reaction Ru(C6H6)(chd)* → Ru(cyclo[CCHCHCHCHCH])(chd)* + H* on Ru(0001) precovered with 1.3 chd per nm², 1.59 nm² cell, chd: 1,3-cyclohexadiene by harmonic transition-state theory on rev-vdW-DF2 (remark: this method missed its lab check on clean surfaces' barriers; the search may have missed a lower arrangement of the layer; any barrier to entering the layer is left out; may be too fast, as any rise to the separated fragments isn't counted) -> decadic logarithm of the reactive sticking coefficient at 300 °C in the absence of blocking by the layer 0.0
a-In-Ga-Zn-O (In:Ga:Zn = 3:1:1) containing an O_i defect, site where the 0 charge state forms a peroxide anion, one O coordinated to three In at 2.26, 2.29 and 2.31 Å, the other to two In at 2.27 and 2.28 Å by DFT-HSE06 (remark: a learned potential made the glass; not checked against measurements, and a related check on crystals missed; the RPA puts such levels lower in energy; one site in one model) -> trap depth E_c − E_t (2−/0) 0.18 eV
wz-AlN:Mg,Mo with 12.5% Mg and 4.17% Mo as percentages of all cation sites, fully relaxed Al₄₀Mg₆Mo₂N₄₈ supercell, one special quasi-random structure by r2SCAN+rVV10 -> volume/cation 21.54 Å³, lattice parameter ratio c/a 1.581, ⟨u⟩ 0.3852
monoclinic HfO2 (P21/c), N on O's site next to a vacancy of O, charge 0, spin 1/2, on the O site with 4 Hf at a mean 2.20 Å and the O site with 3 Hf at a mean 2.08 Å, about C1 symmetry, nucleus: Hf with 6 O at 2.06 to 2.25 Å and 1 N at 2.19 Å, 6.16 Å from the atom with the most spin by PBEsol on HSE06 geometries -> atomic spin population (Voronoi partitioning) 0.010 electrons
the reaction SiCl2F* → SiCl2* + F* on Si-terminated TaSi2(10-12) by rev-vdW-DF2 (remark: this method missed its lab check; the saddle has no imaginary mode on a rigid slab; the top lies below the separated reactants or products) -> forward activation barrier from the adsorbed reactant 0.25 eV
amorphous In-Ga oxide (In:Ga = 1:1), O atom (bonded to 2 In and 1 Ga at 1.84 to 2.20 Å), defect-free, quenched sample 4 by LAK on r2SCAN geometries (remark: such values missed their lab check; a learned potential made the glass) -> ¹⁷O quadrupole coupling C_Q (eQV_zz/h) 2.59 MHz
amorphous InGaZnO4, O atom (of a hydroxyl; neighbours In at 2.09 Å (which has 5 O), Zn at 2.09 Å (4 O), In at 2.27 Å (6 O); H at 1.001 Å; 1.0 Å from the defect) at interstitial H (charge +1; as a hydroxyl; nearest metals In at 2.4 Å, In at 2.7 Å, Zn at 2.8 Å, Ga at 2.8 Å and In at 2.9 Å) by LAK on r2SCAN geometries (remark: such values missed their lab check; a learned potential made the glass) -> ¹⁷O quadrupole coupling C_Q (eQV_zz/h) -4.36 MHz, EFG asymmetry parameter η 0.59
surface reaction Al(C₂H₅)(acac)(ads) → Al(C₂H₅)(ads) + acac(ads) on Al/Co-terminated CoAl(110), acac: acetylacetonate by RPBE//rev-vdW-DF2 (remark: the program warned about an electronic state; the saddle has no imaginary mode on a rigid slab; DFT didn't follow the whole path) -> forward activation barrier from the adsorbed reactant 0.86 eV
gas-phase reaction SnH3(NMe2) → SnH2(NMe2) + H by a collision-limit estimate on PBE0-D3(BJ) (remark: not checked against measurements) -> maximum possible log10 k∞ at 200 °C, k∞ in s⁻¹ -14.2, maximum possible log10 k∞ at 300 °C, k∞ in s⁻¹ -8.8, maximum possible log10 k∞ at 400 °C, k∞ in s⁻¹ -5.0
IrSi (iridium monosilicide) (#62), (110) slab, outer planes as cut: Si/Si/Ir2/Si at depths of 0.0/0.4/0.9/1.4 Å, axes: 5.6 × 3.3 × 6.3 Å by rev-vdW-DF2 (remark: not checked against measurements) -> work function φ 4.83 eV; vs observed: IrSi (Pnma): work function = 5.08 eV (photoemission in UHV)
Mo(110) with 3.6×10¹⁴ F/cm² on its terrace, etch step *MoOF2 + *F → MoOF3(g) (the Mo is an adatom, and takes F from the terrace), 1.12 nm² supercell by rev-vdW-DF2//r2SCAN+rVV10 (remark: not checked against measurements; a structure isn't fully relaxed) -> reaction energy to the adsorbed products, before desorption 0.30 eV
In-Ga-Zn oxide (amorphous, 1:3:2 metal atomic ratio), O atom (bonded to 2 Ga and 1 Zn; 3.10 Å from the defect) at an O vacancy holding one H (charge +1; as H on metal; the missing O was bonded to 2 Ga and 1 Zn; nearest metals Ga at 2.0 Å, Ga at 2.0 Å, Zn at 2.9 Å, Ga at 3.2 Å and Ga at 3.3 Å) by LAK on r2SCAN geometries (remark: such values missed their lab check; a learned potential made the glass) -> ¹⁷O quadrupole coupling C_Q (eQV_zz/h) 4.95 MHz